First-principles data

Within DFT-r2SCAN, CaMgTe2 (Cmcm) is found to have a CBM effective mass of 0.57 m_e.

Sc3 Si2 (P4/mbm, #127) was studied in r2SCAN+SOC, where its ΔEf equals -0.79 eV/atom.

Within PET-MAD-S 1.6 (machine-learned potential), Ba2 Ge1 Mg3 (R3̄m, #166) is found to have a wavenumber of the lowest-lying optical phonon at the Brillouin zone centre (negative if imaginary) of 53.34 cm-1.

Al1 In1 Se2 (C2/c, #15) was studied in r2SCAN+rVV10, where its CBM effective mass equals 0.23 m_e.

Within DFT-PBEsol, strontium nitride chloride (Sr₂NCl) (P6₃/mmc, #194) is found to have a wavenumber of the lowest-lying optical phonon at the Brillouin zone centre (negative if imaginary) of 42.10 cm-1, a κl,avg (300 K) of 3.741 W m⁻¹ K⁻¹, an in-plane (⊥ c) lattice thermal conductivity at 300 K of 4.690 W m⁻¹ K⁻¹, a lattice thermal conductivity parallel to c (300 K) of 1.844 W m⁻¹ K⁻¹ and an average lattice thermal conductivity of the isotopically pure crystal at 300 K of 3.800 W m⁻¹ K⁻¹.

Ag2 Ni1 Sn1 (P4/mmm, #123) was studied in MS-B86bl, where its volume equals 16.4 Å3/atom.

Within MACE-MPA-0+D3(BJ) (machine-learned potential), Ge1 Li1 Nb1 Os1 (F4̄3m, #216) is found to have an aggregate compressional wave velocity VP of 5.659 km s⁻¹, a polycrystalline transverse sound velocity of 2.644 km s⁻¹ and an elastic Debye temperature θD of 367.7 K.

Within DFT-r2SCAN, As1 Mn1 O1 Sc1 (P4/nmm, #129) (+1% (001) biaxial strain) is found to have a D(E) averaged from about 0.2 eV below to about 0.2 eV above EF of 0.434 states/eV per atom, a spin polarization around the Fermi energy of 10.79 %, a largest single-site spin moment (m_max) of 3.701 Bohr magnetons, an elastic strain energy of 1.571 meV atom⁻¹ and a mean in-plane stress σ∥ (positive = tensile) of 1.569 GPa.

Within MACE-MPA-0 (machine-learned potential), Ga1 Hf1 Ta1 (Ima2, #46) is found to have an incompressibility of 160 GPa.

Au2 Ca1 S4 Si1 (Pmn2₁, #31) was studied in DFT-r2SCAN, where its wavenumber of the lowest-lying optical phonon at the Brillouin zone centre (negative if imaginary) equals 22.52 cm-1, its orientationally averaged electronic relative permittivity εr,∞ equals 5.862 and its directionally averaged long-wavelength refractive index equals 2.421.

Within optB88-vdW, AuCd-type MoIr is found to have a volume of 15.1 Å3/atom. In experiments on MoIr (Pmma), the volume is 14.64 Å³/atom (diffraction).

Hg3 S1 Se2 (Cc, #9) was studied in r2SCAN+rVV10 (remark: doubtful: it includes the strain energy of another functional's geometry), where its ΔEf equals -0.22 eV/atom.

Within SevenNet-l3i5 (machine-learned potential), AgHg2AlSe4 (I-42m) is found to have an incompressibility of 45 GPa.

MAX-phase Mo₂GaC was studied in rSCAN, where its D(E) averaged from about 0.2 eV below to about 0.2 eV above EF equals 0.548 states/eV per atom.

Within DFT-r2SCAN, Ag1 Ba1 Ge1 Sr1 (R3m, #160) (remark: doubtful) is found to have a bulk resistivity at room temperature of 87.0 μΩ cm.

Within PET-OMAD-S (machine-learned potential), B2PN (I-42d) (remark: without LO-TO splitting) is found to have an ω_max(Γ) of 924 cm-1.

Within PBEsol+DMFT, Rh3 Zn1 (Pmmm, #47) is found to have a long-time d-shell moment in the paramagnet (maximum over sites) of 0.152 Bohr magnetons, a maximum equal-time d-shell moment of 1.286 Bohr magnetons and a quasi-particle mass in units of the bare band mass of 1.245.

Within LAK, Ba2 O6 S1 Sr1 (Fm3̄m, #225) (at p = 4.5 GPa) is found to have a calculated minimum vertical band gap of 4.909 eV.

Within DFT-PBEsol, N4 Nb1 O4 Ta3 (P1, #1) is found to have a volume of 10.6 Å3/atom.

Cd3 Hg1 Se4 (I4̄2m, #121) was studied in DFT-r2SCAN, where its calculated minimum vertical band gap equals 0.592 eV.

Within DFT-HSE06, Al8AsN7 (F-43m) (remark: doubtful: it includes the strain energy of another functional's geometry) is found to have a ΔEf of -1.10 eV/atom.

Within HSEsol, omega-Nb (P6/mmm) (remark: without LO-TO splitting) is found to have an ω_max(Γ) of 208 cm-1.

Ba6ZrSe2S6 (Fm-3m) was studied in DFT-r2SCAN, where its ΔEf equals -2.28 eV/atom.

Within PET-OMat-S (machine-learned potential), La1 Pt2 Sc1 Zn1 (F222, #22) is found to have a volume of 21.2 Å3/atom.